DFT results

Within PBE, a sheet of VSn2PtS8 (-1.6% biaxial strain in its plane) is found to have an average DOS within approximately ±0.2 eV of the Fermi level of 0.263 states/eV per atom, a spin polarization around the Fermi energy of 99.86 % and a largest local spin magnetic moment μ_spin of 0.934 μB.

Within PBEsol, MgAgAs-type LuNiSb is found to have a volume of 20 A^3/atom. In the lab, it shows a volume of 20.04 Å³/atom (diffraction).

zinc-blende CSn was studied in PET-MAD-S 1.6 (machine-learned potential), where its volume equals 16 A^3/atom.

Within PET-OMat-S (machine-learned potential), orthorhombic ordered GdGe₀.₅Si₀.₅ [Amm2, no. 38] is found to have a K0 of 64 GPa.

γ-Li₃O₄V was studied in r2SCAN, where its volume equals 11 A^3/atom. Experimentally, Li3O4V (Pmn21) has a volume of 10.65 Å³/atom (diffraction).

MgCdS2 [R3m] was studied in r2SCAN (remark: without LO-TO splitting), where its maximum zone-center phonon frequency (no LO-TO splitting) equals 340 cm^-1.

Within MACE-MPA-0 (machine-learned potential), cubic BiPdY [F-43m, no. 216] (on the lattice of YNiBi) is found to have a G_Hill of 46.31 GPa, a Young's modulus (Voigt–Reuss–Hill average) of 125.5 GPa, an elastic stiffness constant C11 of 206.6 GPa, an elastic stiffness constant C12 of 113.1 GPa, an elastic stiffness constant C44 of 46.03 GPa and a Hill-averaged Poisson ratio of 0.355.

K2NiF4-type O₄SnSr₂ [I4/mmm, no. 139] (+2% biaxial strain in the (001) plane, other dimensions held) was studied in rigid-ion Morse (force field), where its strain energy per atom equals 9.417 meV per atom and its direction-averaged in-plane stress σip (positive for tension) equals 4.736 GPa.

Within HSE06@PBE, trigonal C₆Si₅Sn [P3m1, no. 156] (at 10 GPa) is found to have a theoretical minimum direct band gap of 3.493 eV.

rock-salt CSi (+3.6% uniaxial strain along [111], other dimensions held) was studied in PBE (remark: without LO-TO splitting), where its maximum zone-center phonon frequency (no LO-TO splitting) equals 333 cm^-1. In the lab, unstrained CSi (3-layer polytype, F-43m) shows a highest zone-centre phonon of 795 cm⁻¹ (Raman).

orthorhombic CoPtSi₂ [Pmc2₁, no. 26] (+0.75% biaxial strain in the (001) plane) was studied in PBEsol, where its volume equals 13 A^3/atom.

Within LDA, orthorhombic NiSi [Pmmn, no. 59] (+1.2% uniaxial strain along [010]) is found to have an average DOS within approximately ±0.2 eV of the Fermi level of 0.266 states/eV per atom, an average Fermi velocity of 5.804 10⁵ m/s, a strain energy per atom of 0.371 meV per atom and a stress along the uniaxial loading direction (positive for tension) of 0.661 GPa.

orthorhombic Hf₂KLaO₆ [Pmm2, no. 25] was studied in PBE, where its heat of formation equals -3.3 eV per atom.

Within PET-OMAD-S+D3(BJ) (machine-learned potential), Ga2AlAs3 [Imm2] (-2% biaxial strain in the (001) plane) is found to have a lowest zone-centre optic mode frequency (negative when imaginary) of 65.49 cm^-1.

Within RPBE, tetragonal ordered Ca₀.₅Sr₀.₅TiO₃ [P4/mmm, no. 123] (at 6 GPa) (remark: doubtful) is found to have a directionally averaged hole effective mass (harmonic mean) of 1.158 m_0.

Within GW (G0W0@PBE), 3C-CGe (+1% biaxial strain in the (001) plane) is found to have a theoretical minimum direct band gap of 4.184 eV.